Simulation summary

Q: What does r²SCANh give for C14H14Cl2N2OZn (space group P-1) (under 3 GPa)?
A: The calculated lowest direct bandgap is 2.434 eV.

Q: What does MACE-MPA-0 (machine-learned potential) give for Cs2InH5 (space group P4/mmm) ([110] axis strained by +2%, remaining dimensions unchanged)?
A: The elastic strain energy is 0.619 meV atom⁻¹ and the axial stress under uniaxial loading (tensile positive) is 0.424 GPa.

Q: What does DFT (PBEsol) give for Ruddlesden-Popper Ba2ZrO4 (space group I4/mmm)?
A: The bulk elastic modulus is 119 GPa.

Task: estimate the PET-OMat-S (machine-learned potential) result for La3Cu3Sb4 (space group I-43d) (+1.5% biaxial strain in (110), no Poisson relaxation).
Answer: elastic strain energy 5.371 meV atom⁻¹ and mean in-plane stress (negative in compression) 2.278 GPa

Q: What does DFT (PBEsol) give for CaFeIrGe2 (space group I-4m2)?
A: The calculated band gap Eg is 0.00 eV.

Task: estimate the PET-OMat-S (machine-learned potential) result for MoPtPdCu (space group F-43m).
Answer: formation enthalpy 0.04 eV atom⁻¹

When unstrained CuFeO2 (C2/m) is measured, the ordered moment is 4.17 μB (for Fe, 4 K, neutron powder diffraction).
Q: What does DFT (PBEsol) give for CuFeO2 (space group C2/m) ((001) plane strained biaxially by +2.4%)?
A: The average DOS within approximately ±0.4 eV of the Fermi level is 0.634 states/eV per atom, the largest on-site spin moment is 3.614 μB and the mean in-plane stress (negative in compression) is 3.559 GPa.

Task: estimate the DFT (PBEsol) result for MnFe2Ni (space group P4/mmm) (remark: doubtful).
Answer: length of lattice vector a 2.442 angstrom, unit-cell parameter c 7.042 angstrom, volumetric mass density 8.912 g/cm^3 and mean NN distance 2.442 angstrom

Task: estimate the EAM (force field) result for TaMoNiAl (space group F-43m) (+0.75% uniaxial strain along [001]).
Answer: elastic strain energy 0.097 meV atom⁻¹ and axial stress under uniaxial loading (tensile positive) 0.264 GPa

Q: What does r2SCAN meta-GGA give for Zr4Mo2C3 (space group P3m1)?
A: The mean atomic volume is 15.4 Å^3/atom.

Q: What does DFT (PBEsol) give for BaSr2Hg4 (space group Immm)?
A: The softest optical mode frequency at q = 0 (negative if unstable) is 30.48 cm-1.

Task: estimate the DFT (PBEsol) result for chalcopyrite AgGaS2 (space group I-42d).
Answer: electron effective mass 0.12 m_e

Q: What does PET-OMat-S (machine-learned potential) give for AgAlS2 (space group P3m1)?
A: The single-crystal elastic constant C44 is 15.92 GPa, the Poisson's ratio (Hill) is 0.431, the vL (polycrystal) is 4.531 km s⁻¹, the polycrystalline transverse sound velocity is 1.578 km s⁻¹ and the θD from the mean sound velocity is 201.2 K.

Task: estimate the r²SCAN+SOC result for Pb2RuTaO6 (space group P4/mmm).
Answer: magnetic moment per atom 0.10 Bohr magnetons per atom

Q: What does MACE-MPA-0 (machine-learned potential) give for ZrTaS2Te2 (space group P3m1) (remark: doubtful: it includes the strain energy of another functional's geometry)?
A: The formation enthalpy is -0.91 eV atom⁻¹.

Q: What does DFT (PBEsol) give for PtCo5Al6 (space group Cmmm)?
A: The magnetic moment per atom is 0.12 Bohr magnetons per atom.

Task: estimate the PBEsol+DMFT result for Zr2Nb2B3 (space group C2/m).
Answer: maximum PM-phase persistent d-shell moment 0.079 μB, largest instantaneous d-shell magnetic moment 1.679 μB and m*/m_band 1.046

Q: What does DFT (PBEsol) give for CaZnAsH (space group R-3m)?
A: The formation enthalpy is -0.69 eV atom⁻¹.

Task: estimate the HSE06+D3 result for Ca2PbCl6 (space group P-31m) ((0001) plane strained biaxially by -1.5%).
Answer: length of lattice vector a 7.150 angstrom, unit-cell parameter c 5.980 angstrom, volumetric mass density 3.136 g/cm^3, mean NN distance 2.759 angstrom, shortest Ca nearest-neighbour distance 2.744 angstrom and longest Ca bond length in the first coordination shell 2.744 angstrom

Task: estimate the PET-OMat-S (machine-learned potential) result for AgCoRhF6 (space group P312).
Answer: single-crystal elastic constant C44 12.86 GPa, Poisson's ratio (Hill) 0.351, vL (polycrystal) 3.681 km s⁻¹, polycrystalline transverse sound velocity 1.762 km s⁻¹ and θD from the mean sound velocity 240.3 K

Task: estimate the G0W0+BSE result for Rb4HfO4 (space group I-42m).
Answer: binding energy of the lowest zero-momentum exciton 1.180 eV and n(589 nm) with excitonic effects 1.647

Task: estimate the DFT (PBEsol) result for Ti3VRh4 (space group I4/mmm).
Answer: calculated band gap Eg 0.00 eV

Q: What does DFT (PBEsol) give for Mn3B4 (space group Immm) (-2.4% biaxial strain in the (100) plane, other dimensions held)?
A: The mean NN distance is 1.874 angstrom, the shortest B nearest-neighbour distance is 1.670 angstrom and the longest B bond length in the first coordination shell is 1.724 angstrom.

Q: What does TM give for NbWS5 (space group P2_1/m) (keeping the NbWSe5 lattice)?
A: The average DOS within approximately ±0.4 eV of the Fermi level is 0.178 states/eV per atom.